Calculated properties

We ran MACE-MPA-0 (machine-learned potential) on tetragonal ScMgSe₂I (I4̄m2, tetragonal) and found that its lowest zone-center optical phonon frequency (negative if imaginary) is 50.27 cm^-1.
We ran r2SCAN on tetragonal Sc₃P₂ (P4/m, tetragonal) (remark: doubtful: it includes the strain energy of another functional's geometry) and found that its ΔEf is -1.36 eV/atom.
When the (112̄0) facet of trigonal ZnMgTe₂ (P3m1, trigonal) (8.8 Å thin film) is calculated with PBEsol, the EA is 3.38 eV.
We ran r2SCAN on V_Sn⁰ in monoclinic Sn₂TiZrS₈ (C2/m, monoclinic) (24-site supercell) and found that its average outward movement of the atoms coordinating the defect site is -0.183 Å and its largest displacement magnitude among host-lattice atoms is 0.849 Å.
When a neutral Pb vacancy (site 3 of 3) in Pb3ZrTi2O9 (P4mm) (30-atom cell) is calculated with HSE06 (remark: doubtful), the net magnetic moment of the simulation cell (spin only) is 0.000 μ_B.
When the (110) facet of cubic AlRu₂Nb (Fm3̄m, cubic) (4.3 Å thin film) is calculated with LDA, the average nearest-neighbor distance is 2.505 Å, the distance between the top and bottom atomic planes of the slab is 2.292 Å and the min. internuclear distance is 2.469 Å.
We ran PBE on the (11-20) surface of ZnSiN2 (P3m1) (7.7 Å film) and found that its surface energy per unit area is 0.95 J/m2.
When Cᵢ⁰ in rhombohedral NbTaC₂ (R3̄m, rhombohedral) (28-atom cell, chemical potentials of the pure elements) is calculated with PBEsol, the formation energy E_f is 4.99 eV.
When a (100) film of NbMo5 (about 8 Å thick ({111} on the underlying cubic axes), with Ta for the outermost Mo) is calculated with PBE, the average nearest-neighbor distance is 2.639 Å, the distance between the outermost atomic planes is 6.966 Å and the first-neighbor distance from a substitutional site to the film's host atoms is 2.570 Å.
We ran PET-OMAD-S (machine-learned potential) on the (101̄0) facet of trigonal GaLiS₂ (P3̄m1, trigonal) (12.2 Å thin film) and found that its surface energy per unit area is 0.45 J/m2.
We ran PBE on Ge_Ga (site 3 of 3) in trigonal Al₃Ga₃As₅Sb (P3m1, trigonal) (doped with 11.1% germanium) (remark: doubtful) and found that its net magnetic moment of the simulation cell (spin only) is 0.367 μ_B and its highest spin moment of any atom is 0.037 μ_B.
We ran PBEsol on the (11-20) surface of PbSb2O6-type CaSb2O6 (P-31m) (7.9 Å film) and found that its valence band maximum below the vacuum level is 7.17 eV.
When hexagonal AlSrSi (P6̄m2, hexagonal) is calculated with r2SCAN, the ΔEf is -0.47 eV/atom.
When the (010) surface of GaAlNP (Cm) (7.0 Å film) is calculated with WC, the EA is 3.88 eV.
We ran SevenNet-0 (machine-learned potential) on the (101) facet of tetragonal Ni₂B (I4/mcm, tetragonal) (8.0 Å thin film) and found that its surface energy per unit area is 1.96 J/m2.
We ran PBE+D3(BJ) on the (010) facet of orthorhombic Au₂Ag (Immm, orthorhombic) (6.1 Å thin film) and found that its work function is 4.74 eV.
In the lab, SiC (F-43m) shows a volume of 10.35 Å³/atom (diffraction). When 3C-SiC (F-43m) is calculated with LDA, the atomic volume is 10.2 Å3/atom.
When CdO (Fm-3m) is calculated with rVV10 (remark: doubtful), the G_Hill is 44.97 GPa, the Hill-averaged Young's modulus is 121.0 GPa, the C11 is 188.2 GPa, the C12 is 100.8 GPa, the C44 is 45.81 GPa and the Poisson's ratio (Hill) is 0.345.
We ran PET-OMAD-S (machine-learned potential) on Si3GeSn2 (Imm2) and found that its lowest zone-center optical phonon frequency (negative if imaginary) is 54.43 cm^-1.
We ran PET-MAD-S 1.6+D3(BJ) (machine-learned potential) on the (0001) facet of β-Ge₃N₄ (7.7 Å thin film) and found that its surface energy per unit area is 2.46 J/m2.
In the lab, undoped GaP (phase not stated) shows a band gap of 2.24 eV (indirect, approximate). When a neutral P interstitial in GaP (R-3m) (28-atom cell) is calculated with PBE, the calculated width of the largest electronic gap close to EF is 0.267 eV and the calculated E_gap (HOMO-LUMO) is 0.000 eV.
When orthorhombic PdPtGeSi (Pmc2₁, orthorhombic) is calculated with PBEsol, the atomic volume is 15.4 Å3/atom.
When the (110) facet of zinc blende SnC (slab thickness 7.1 Å, H-passivated) is calculated with PBEsol, the slab thickness between the outermost non-H nuclei is 5.327 Å and the smallest separation between two non-hydrogen atoms is 2.158 Å.
Measurements on GaSb (F-43m) find a band gap of 0.81 eV (zincblende, 4 K). We ran PBE0 on GaSb-I and found that its calculated width of the largest electronic gap close to EF is 1.385 eV and its calculated E_gap (HOMO-LUMO) is 1.385 eV.